Task: estimate the PET-MAD-S 1.6+D3(BJ) (machine-learned potential) result for CdI2-type hafnium diselenide (under uniaxial strain of -0.8% in the [11-20] direction).
Answer: lowest optical-branch frequency at the BZ center (negative for an imaginary mode) 111.7 cm-1

Q: What does PBE give for ordered K<sub>0.5</sub>Li<sub>0.5</sub>TaO<sub>3</sub> (space group #146) (+3% uniaxial deformation along [0001], cell otherwise fixed)?
A: The hole effective mass (harmonic mean over directions) is 1.670 m_0.

Task: estimate the PET-OMAD-S (machine-learned potential) result for L12 Pd<sub>3</sub>Au (under biaxial strain of +2% in the (110) plane).
Answer: volume 15.4 Å³/atom

Q: What does revTPSS give for Ag7In5 (space group Imm2) (+1.6% uniaxial strain along [100])?
A: The DOS within ~0.4 eV of E<sub>F</sub> is 0.257 states/eV per atom.

Q: What does rev-vdW-DF2 give for VMoO<sub>5</sub> (vanadyl molybdate) (space group #85) (ε<sub>biax</sub> = +2.4% in the (001) plane, all other strains zero)?
A: The net magnetic moment μ is 0.10 μB per atom.

Task: estimate the GFN1-xTB (tight binding) result for a sheet of WSSe (under an in-plane biaxial strain of -2%).
Answer: theoretical smallest valence-to-conduction band gap at the same k-point 2.462 eV

Task: estimate the LDA result for CdS (cadmium sulfide) (space group #187).
Answer: DOS within ~0.4 eV of E<sub>F</sub> 0.241 states/eV per atom

Q: What does SCAN give for ordered W<sub>0.25</sub>Mo<sub>0.75</sub>C (space group #194) (under biaxial strain of -2.4% in the (0001) plane)?
A: The DOS within ~0.4 eV of E<sub>F</sub> is 0.291 states/eV per atom.

Task: estimate the PBE result for ordered Mg<sub>0.5</sub>Zn<sub>0.5</sub>O (space group #156) (ε<sub>biax</sub> = +2% in the (0001) plane, all other strains zero).
Answer: strain energy 8.262 meV per atom and mean in-plane normal stress in the tension-positive convention 5.358 GPa

Q: What does LDA give for WRh (space group #187)?
A: The Debye characteristic temperature from elastic data is 372.9 K.

Measurements on In0.75Ga0.25P (P63mc) find a band gap of 1.6 eV (nanostructure, 10 K, photoluminescence assigned to band-to-band emission).
Task: estimate the HSEsol result for ordered In<sub>0.75</sub>Ga<sub>0.25</sub>P (space group #215) (lattice parameters set to In<sub>3</sub>GaAs<sub>4</sub> values).
Answer: theoretical smallest valence-to-conduction band gap at the same k-point 0.574 eV

Task: estimate the PET-OMat-S (machine-learned potential) result for W<sub>2</sub>MoO<sub>9</sub> (space group #65).
Answer: volume 15.5 Å³/atom

Q: What does GLLB-SC give for KAgBrI (space group #160) (at a pressure of 1.5 GPa)?
A: The electron effective mass is 0.33 m_0.

Q: What does PBE+D3(BJ) give for Bi<sub>2</sub>Te<sub>3</sub> (bismuth telluride) (space group #166) (under biaxial strain of +2.4% in the (0001) plane)?
A: The lowest optical-branch frequency at the BZ center (negative for an imaginary mode) is 41.89 cm-1.

Q: What does LDA give for ZrSnSe<sub>4</sub> (space group #115)?
A: The DOS within ~0.2 eV of E<sub>F</sub> is 0.200 states/eV per atom.

Q: What does PBEsol give for Na<sub>2</sub>Fe<sub>3</sub>P<sub>2</sub>Cl<sub>2</sub> (space group #15)?
A: The density ρ is 3.695 g/cm3, the ⟨d<sub>NN</sub>⟩ is 2.403 angstrom, the length of lattice vector a is 5.227 angstrom, the b is 25.98 angstrom, the lattice parameter c is 5.261 angstrom and the lattice angle β of the conventional cell is 119.4 deg.